Simulation summary

* PdAu (R-3m, no. 166): EAM (force field) mean atomic volume 15.8 Å³ per atom
* TaNb4N5 (R-3m): PBE mean atomic volume 10.8 Å³ per atom
* HfSn2GeO8 (Cmm2, no. 35): LDA mean atomic volume 11.3 Å³ per atom
* PbZnS2 (R-3m): PBEsol mean atomic volume 20.8 Å³ per atom
* CuIn (Pm-3m, no. 221): PBE mean atomic volume 17.8 Å³ per atom
* Sb2SeTe2 (R3m, no. 160): PBE+D3(BJ) mean atomic volume 29.5 Å³ per atom; vs observed: Sb2SeTe2 (R-3m): volume = 30.32 Å³/atom (302 K, diffraction)
* CuZn3SbO6 (R-3c, no. 167): PBEsol mean atomic volume 12.1 Å³ per atom
* Sr2PbHfO6 (Fm-3m, no. 225): LDA mean atomic volume 14.2 Å³ per atom
* Pb3Ge3WO12 (R3, no. 146): PBEsol mean atomic volume 17.1 Å³ per atom
* BaEuHf2O6 (P4/mmm, no. 123): PET-OMat-S (machine-learned potential) mean atomic volume 14.5 Å³ per atom
* CdZnTe2 (P3m1): PBE mean atomic volume 32.8 Å³ per atom
* ZrMoN2 (P-3m1), +2% uniaxial strain along [1-100]: PBEsol mean atomic volume 10.9 Å³ per atom
* ordered Ge0.5Si0.5O2 (Cmmm, no. 65), uniaxially strained by +2% along [001]: PBEsol mean atomic volume 8.8 Å³ per atom
* 1T-NiTe2 (P-3m1), -1.5% biaxial strain in the (10-10) plane: LDA mean atomic volume 21.4 Å³ per atom; vs observed: unstrained NiTe2 (P-3m1): volume = 22.94 Å³/atom (diffraction)
* arsenopyrite (FeAsS), biaxial ε_∥ = -1%, (100) plane: PBEsol mean atomic volume 13.7 Å³ per atom; vs observed: unstrained FeAsS (P21/c): volume = 14.62 Å³/atom (diffraction)
* wurtzite CdS: PBE mean atomic volume 26.3 Å³ per atom; vs observed: volume = 25.12 Å³/atom (diffraction)
* Ba2In2O5 (Ima2, no. 46): r2SCAN mean atomic volume 17.1 Å³ per atom; vs observed: volume = 16.97 Å³/atom (diffraction)
* hexagonal Gd2O3: PBEsol mean atomic volume 13.9 Å³ per atom; vs observed: Gd2O3 (Ia-3): volume = 15.70 Å³/atom (diffraction)
* LiFeNbO4 (Imma, no. 74): revPBE mean atomic volume 11.9 Å³ per atom
* ZnS (P63mc, no. 186), P63mc (form 1) before relaxation: PET-OMAD-S (machine-learned potential) mean atomic volume 19.2 Å³ per atom; vs observed: ZnS (10-layer polytype, P63mc): volume = 19.76 Å³/atom (diffraction)
* B2 NiMn (Pm-3m, no. 221): LDA mean atomic volume 11.3 Å³ per atom; vs observed: volume = 13.23 Å³/atom (diffraction)
* FePtPdNi (Cmmm, no. 65), biaxial ε_∥ = +0.75%, (001) plane: PET-OMat-S (machine-learned potential) mean atomic volume 13.8 Å³ per atom
* CaMnN2 (P63/mmc, no. 194), biaxial ε_∥ = +1.5%, (11-20) plane: PET-OMat-S (machine-learned potential) mean atomic volume 11.2 Å³ per atom
* YSc2In2N5 (Imm2, no. 44), biaxial ε_∥ = +0.8%, (001) plane: PBE mean atomic volume 13.1 Å³ per atom